With r²SCAN+rVV10, we obtain for C13H15ClO in P-1 a mean atoms-in-molecules (AIM) charge on C of 0.07 e, a mean atoms-in-molecules (AIM) charge on H of 0.04 e, a mean atoms-in-molecules (AIM) charge on O of -1.21 e and a mean atoms-in-molecules (AIM) charge on Cl of -0.25 e.
With DFT-r2SCAN, we obtain for orthorhombic Ag1 Au1 N2 Sr4 in Amm2 a shortest Sr–N bond length of 2.56 Å and a shortest Ag–Au bond length of 2.98 Å.
Calculations on rhombohedral La1 O3 Ti1 in R-3c with DFT-HSE06 yield a theoretical minimum direct band gap of 2.43 eV. In experiments on La1 O3 Ti1 (Pnma), the band gap is 0.2 eV (300 K, optical conductivity).
With DFT-HSE06, we obtain for monoclinic Br8 Ca2 Na1 Sb1 in P2/m a theoretical bandgap of 3.16 eV.